Calculated properties

| formula | space group | case | theory | remark | highest Γ-point phonon frequency [cm-1] | lab value |
|---|---|---|---|---|---|---|
| ZnS | P3m1 | +1% biaxial strain in the (11-20) plane | DFT-r2SCAN | without LO-TO splitting | 337 | unstrained ZnS (F-43m): highest zone-centre phonon 278 cm⁻¹ (at 16 K, by Raman scattering) |